DFT results

According to PBE, KSrH₃ [P4/nmm] has a volume per atom of 18.1 Å³/atom.
According to r2SCAN, CaBeC [P4₂/mmc] has a calculated bandgap energy of 0.00 eV.
At the r2SCAN level, pyrochlore Sm₂Ru₂O₇ shows a formation energy from the elements of -2.41 eV/atom.
According to PBEsol, BaLuScO₄ [C2/m] has a magnetic moment of 0.00 Bohr magnetons per atom.
At the PBE level, Pb₃La₂Br₁₂ [P3̄] shows a formation energy from the elements of -1.41 eV/atom.
According to r2SCAN, MnScO₃ [Cc] (remark: the magnetic order is undecided) has a magnetic moment of 0.80 Bohr magnetons per atom.
At the r2SCAN+D4 level, hexagonal Ge2Sb2Te5 [P-3m1] shows a volume per atom of 30.0 Å³/atom.
At the r2SCAN level, LiDyO₂ [Pnma] shows a formation energy from the elements of -3.20 eV/atom.
According to r2SCAN+rVV10, ZrCl2 [P3m1] has a volume per atom of 21.2 Å³/atom. In the lab, ZrCl2 (R3m) shows a volume of 21.33 Å³/atom (diffraction).
According to HSE06, cubic Ag2O [Pn-3m] has a calculated E_g^dir of 1.11 eV, a volumetric mass density of 7.00 g/cm³ and a formation energy ΔE_cp relative to the most competing phases of -60 meV per atom. Experiment gives it a band gap of 1.46 eV and a density of 7.22 g/cm³ (cubic, 298 K).
According to r2SCAN+rVV10, K₂PdBr₄Cl₂ [I4/mmm] has a volume per atom of 27.9 Å³/atom.
At the r2SCAN level, VFeCo₂ [Fm3̄m] shows a calculated bandgap energy of 0.00 eV.
At the r2SCAN level, TlICl₄ [P1̄] shows a volume per atom of 40.2 Å³/atom.
At the r2SCAN level, CuHgMn₂O₆ [C2/m] shows a magnetic moment of 0.50 Bohr magnetons per atom.
According to r2SCAN, Ti₃Ta₂Ge₃ [P6₃/mcm] has a volume per atom of 16.7 Å³/atom.
At the r2SCAN level, CsMg2Mn2As3 [P4mm] shows a calculated E_g^dir of 0.96 eV.
At the HSE06 level, Ba₂LuNbO₆ [R3̄] shows a magnetic moment of 0.00 Bohr magnetons per atom.
According to HSE06, Cs₄AsI [I4₁/amd] has a calculated E_g^dir of 0.69 eV.
At the r2SCAN level, Mn₂P [P4/nmm] shows a highest magnetic moment on any atom of 3.45 μ_B, a volume magnetization μ_0M of 0.00 T, a Fermi-level spin polarization magnitude of 0.0 % and a ferromagnetic stabilization energy relative to the lowest competing magnetic order of -91 meV per magnetic atom. Experimentally, Mn2P (hexagonal, P-62m) has an ordered moment of 0.02 μB (for Mn, 4.2 K, Mn I site).
At the PBE level, MgNiPt₂ [I4/mmm] shows a calculated bandgap energy of 0.00 eV.
According to r2SCAN, LiRuMoO₆ [R3] has a formation energy from the elements of -1.68 eV/atom.
According to r2SCAN, Eu₂PtPCl [R3m] has a volumetric mass density of 7.91 g/cm³, a formation energy ΔE_cp relative to the most competing phases of 32 meV per atom, a cohesive energy E_c of 4.67 eV/atom and an electronic density of states at the Fermi level N(E_F) of 0.36 per eV per atom.
According to r2SCAN+rVV10, CsPS₃ [Cc] has a magnetic moment of 0.00 Bohr magnetons per atom.
At the r2SCAN+rVV10 level, LaAgZnAs₂ [P3m1] shows a formation energy from the elements of -0.81 eV/atom.
At the r2SCAN level, GdReO₄Br₂ [I4̄m2] shows a formation energy from the elements of -2.15 eV/atom.
At the PBE level, La₆Y₃Ni [Cmcm] shows a formation energy from the elements of -0.07 eV/atom.
At the r2SCAN+D4 level, P4S3Br2 [P21/m] shows a formation energy from the elements of -0.18 eV/atom.
According to r2SCAN+U, AgTiCl₆ [P2₁] has a volumetric mass density of 2.33 g/cm³ and a formation energy ΔE_cp relative to the most competing phases of 32 meV per atom.
According to r2SCAN, MgTaO3(OH) [Pm] has a volume per atom of 10.0 Å³/atom.
According to PBE, V₈AlSn [R3̄m] has a volume per atom of 14.4 Å³/atom.
At the r2SCAN+U level, Rb₂MgCoF₆ [P4/mmm] shows a volumetric mass density of 4.46 g/cm³ and a formation energy ΔE_cp relative to the most competing phases of 1 meV per atom.
According to r2SCAN, Hg₂BrCl [I4mm] has an ε_elec from r2SCAN of 5.32.